Task: estimate the DFT (PBEsol) result for RuCoNi(100) surface in C2/m (15.7 Å film).
Answer: theoretical energy gap 0.00 eV

Q: What does HISS give for YFe4As2 in P4_2/mnm?
A: The theoretical energy gap is 0.00 eV.

Task: estimate the HISS+SOC result for Sc2GeS(10-10) surface in R-3m (4.3 Å film).
Answer: theoretical energy gap 0.00 eV

Q: What does DFT (r2SCAN) give for Sn4HfZr3S12 in Pm?
A: The theoretical energy gap is 1.24 eV.

Task: estimate the hybrid DFT (HSE06) result for Hf4AuSnN2(11-20) surface in P-6m2 (8.1 Å film).
Answer: theoretical energy gap 0.00 eV

Task: estimate the hybrid DFT (HSE06) result for Ni3Cu in R-3m.
Answer: theoretical energy gap 0.00 eV

Task: estimate the hybrid DFT (HSE06) result for a (010) film of Au3In5Sn (about 14 Å thick ({110} on the underlying cubic axes), with Ag for the outermost In).
Answer: theoretical energy gap 0.00 eV

Task: estimate the DFT (r2SCAN) result for Cs4Pd2TeSe3 in Pm.
Answer: theoretical energy gap 1.13 eV

Task: estimate the hybrid DFT (HSE06) result for SrZn2Al5(010) surface in Immm (18.3 Å film).
Answer: theoretical energy gap 0.00 eV

Q: What does hybrid DFT (HSE06) give for MgAgCl3(110) surface in P2_1/m (13.1 Å film)?
A: The theoretical energy gap is 4.11 eV.

Task: estimate the hybrid DFT (HSE06) result for MnFeAs in P-62m.
Answer: theoretical energy gap 0.00 eV

Q: What does hybrid DFT (HSE06) give for NbWMo in I4mm?
A: The theoretical energy gap is 0.00 eV.

Task: estimate the vdW-DF-C09 result for Y2HfO5 in Cmcm.
Answer: theoretical energy gap 4.20 eV

Measurements on U3O8 (Amm2) find a band gap of 1.89 eV (film, UV-vis spectroscopy).
Task: estimate the OFR2 result for U3O8 in P-31m (remark: doubtful).
Answer: theoretical energy gap 0.00 eV

Task: estimate the r²SCAN+D3(BJ) result for Sr2RhGa(11-20) surface in R3m (4.3 Å film).
Answer: theoretical energy gap 0.00 eV

Q: What does HSE06@PBE give for MgS2(11-20) surface in R-3m (9.8 Å film)?
A: The theoretical energy gap is 2.11 eV.

Q: What does EV93 give for Cs2Cd2OSe2(010) surface in C2/m (4.3 Å film)?
A: The theoretical energy gap is 1.23 eV.

Experiment gives bulk Ag2Se (phase not stated) a band gap of 0.15 eV (298 K, direct).
Task: estimate the PBEsol+D3(BJ) result for the (010) surface of Ag2Se in Pnma (4.8 Å film).
Answer: theoretical energy gap 2.04 eV

Task: estimate the DFT (r2SCAN) result for RhPdAs(10-10) surface in P-62m (11.1 Å film).
Answer: theoretical energy gap 0.00 eV

Q: What does rev-vdW-DF2 give for CsRbK2Pd2Te4 in C2?
A: The theoretical energy gap is 0.58 eV.

Task: estimate the HSEsol result for ScSeS(110) surface in C2/m (14.5 Å film).
Answer: theoretical energy gap 1.40 eV

Q: What does HSE06+D3 give for SrTl2O2 in R-3m?
A: The theoretical energy gap is 2.42 eV.

Q: What does hybrid DFT (HSE06) give for TbTlSe2 in R-3m (remark: doubtful)?
A: The theoretical energy gap is 1.42 eV.

Task: estimate the hybrid DFT (HSE06) result for YLu2AlLa12O4 in Pmm2.
Answer: theoretical energy gap 0.00 eV